Simulation summary

[r2SCAN+rVV10] tetragonal TaNiPt2 (I4/mmm): V/N = 14 A^3/atom
[r2SCAN meta-GGA] hexagonal ZnThN2 (P6_3/mmc), temperature: 300: four-phonon contribution to the total scattering rate of heat-carrying phonons at 300 K (BTE, r2SCAN) = 7 %, phonon mean free path at which the normalized cumulative κL reaches 0.5 (BTE with r2SCAN, T = 300 K) = 135.0 nm
[r2SCAN+U] rhombohedral Ni2InSbO6 (R3): ΔHf = -1.6 eV per atom
[HSE06, on the structure from r2SCAN] orthorhombic SrLu2Al2O7 (Ima2): ion-clamped dielectric constant from the HSE06 hybrid functional = 3.02
[DFT (PBEsol)] Na3Cu4Se4 (P2/m): D_calc = 4.98 g/cm3, DOS(EF) = 0.26 per eV per atom
[r2SCAN+rVV10] CsSbB6O12 (R-3): ΔHf = -2.4 eV per atom
[HSE06 hybrid DFT] tetragonal Ho2CrO6 (I4_1/acd) (remark: 4f levels left out): calculated direct gap Eg^dir = 2.74 eV
[PBEsol with the coupling to phonons] tetragonal RhBe2 (I4/mmm): γ = 1.88 mJ/(mol K²)
[the Bethe-Salpeter equation (on r2SCAN's bands, from HSE06's gap)] triclinic NaHg2AlBr6 (P1), gap: HSE06: excitation energy of the lowest bright exciton (using the HSE06 band gap) = 2.96 eV
[r2SCAN meta-GGA] B1 scandium monoselenide: V/N = 20 A^3/atom [experiment: volume 20.09 Å³/atom (diffraction)]
[phonons alone in r2SCAN, at 300 K] tetragonal LuCo2B2 (I4/mmm): mean free path of conduction electrons at 300 K with the r2SCAN meta-GGA = 10.5 nm
[r2SCAN meta-GGA] hexagonal CsThAu4 (P6/mmm), wavelength: 633, thickness: 10: minimum plasma frequency over polarization directions = 0.94 eV, R(633 nm) = 50 %, −Re(ε)/Im(ε) at a wavelength of 633 nm = 0.41, L* = 74, red–green coordinate a* = -2, CIE b* = 14